Calculated properties

compound & space group & case & lab value & functional & result \\
\hline
Ag2HgSiSSe3 & Cm & - & - & r2SCAN+D3(BJ) & calculated width of the largest electronic gap close to EF 0.618 eV; calculated energy separation between the highest filled and lowest empty states 0.618 eV \\
Pb₅SSe₃Te & Cm & - & - & LDA & calculated width of the largest electronic gap close to EF 0.328 eV; calculated energy separation between the highest filled and lowest empty states 0.328 eV \\
K2NiF4-type TiSr₂O₄ & - & Sn substitutional on Ti, substituted fraction x = 1/5 & undoped TiSr2O4 (I4/mmm): band gap 3.52 eV (powder, 295 K, diffuse reflectance) & HSE06 & calculated width of the largest electronic gap close to EF 3.975 eV; calculated energy separation between the highest filled and lowest empty states 3.975 eV \\
NbLaBa₂O₆ & C2/m & Te substitutional on Nb, substituted fraction x = 1/4 & - & revPBE0 & calculated width of the largest electronic gap close to EF 2.635 eV; calculated energy separation between the highest filled and lowest empty states 1.308 eV; total magnetization of the cell 1 μ_B; maximum local spin moment 0.180 μ_B \\